| formula | symmetry | system | observed | theory | remark | result |
|---|---|---|---|---|---|---|
| Sm-type lithium metal | - | neutral V_{Li} center (site 1 of 2), 48-atom cell, from the pure elements | - | MEAM (force field) | - | energy of formation 0.49 eV |
| Co3Nb2RuTi2 | #69 | - | - | MACE-MPA-0 (machine-learned potential) | doubtful: it relaxed to a cell whose proportions differ from the given one's by over 8% | Voigt–Reuss–Hill shear modulus 42.03 GPa; VRH Young's modulus 116.8 GPa; maximum phonon frequency at Γ (simulation cell) 238.6 cm^-1 |
| Zr3CN2 | P-3m1 | (10-10) surface, 11.4 Å film | - | PET-OMat-S (machine-learned potential) | - | surface energy per unit area 2.52 J/m2 |
| CuGe2Ir(010) slab | #58 | 9.8 Å film | - | GGA-PBEsol | - | density of states N(E) averaged over approximately EF ± 0.2 eV 0.550 states/eV per atom |
| C3GeSi4 | #115 | neutral V_{Si} center (next to 4 C), 32-atom cell | - | r²SCAN | - | average outward displacement of the defect's nearest neighbors 0.199 Å; largest host-atom relaxation distance 0.223 Å |
| niobium(V) oxide | #59 | - | Nb2O5 (C2/c): volume 11.91 Å³/atom (diffraction) | PET-MAD-S 1.6 (machine-learned potential) | - | mean atomic volume 14.0 Å³/atom |
| cubic aluminum arsenide(110) slab | - | 16.2 Å film | AlAs (F-43m): electron affinity 3.5 eV (300 K) | HSE06 | - | EA 4.07 eV |
| Ag2Cl5Na3 | #12 | - | - | GGA-PBE | - | computed direct band gap 2.680 eV |
| ordered Ge1.5Si1.5N4 | #9 | - | - | SevenNet-0 (machine-learned potential) | - | incompressibility 182 GPa |
| Pt2Th | #227 | La_{Th} center, 1 in 8 | - | r²SCAN | - | density of states N(E) averaged over approximately EF ± 0.4 eV 0.683 states/eV per atom |
| CdMnS2 | Pmn21 | (100) surface, 4.1 Å film | - | GGA-PBEsol | - | EA 4.03 eV |
| AlAuSe2 | #31 | isolated sheet, 1 layer | - | HSE06@PBE | - | computed direct band gap 1.543 eV |
| PtS4Sn | #156 | Cr_{Pt} center, 1 in 4 | - | GGA-PBE | doubtful: the run may have ended in a false, metastable or unconverged electronic or spin state | total spin moment per cell 0.000 Bohr magnetons; maximum site-projected spin moment 0.000 Bohr magnetons |
| AsBa3P3Pd6Sb2 | #8 | - | - | LAK | doubtful: it includes the strain energy of another functional's geometry | formation energy referenced to the P4mm phases of BaPd2PAs and BaPd2PSb 5.457 meV per atom |
| zincblende cadmium telluride(110) slab | #216 | 9.3 Å film | bulk CdTe (sphalerite, F-43m): band gap 1.5 eV (at Γ) | HSE06@PBE | - | computed bandgap 2.04 eV |
| ordered In0.4Ga0.6As | #8 | - | In0.4Ga0.6As (alloy, F-43m): band gap 0.9 eV (polycrystal, direct, n-type, extrapolated to 0 K, optical absorption) | HSE06 | - | computed direct band gap 0.805 eV |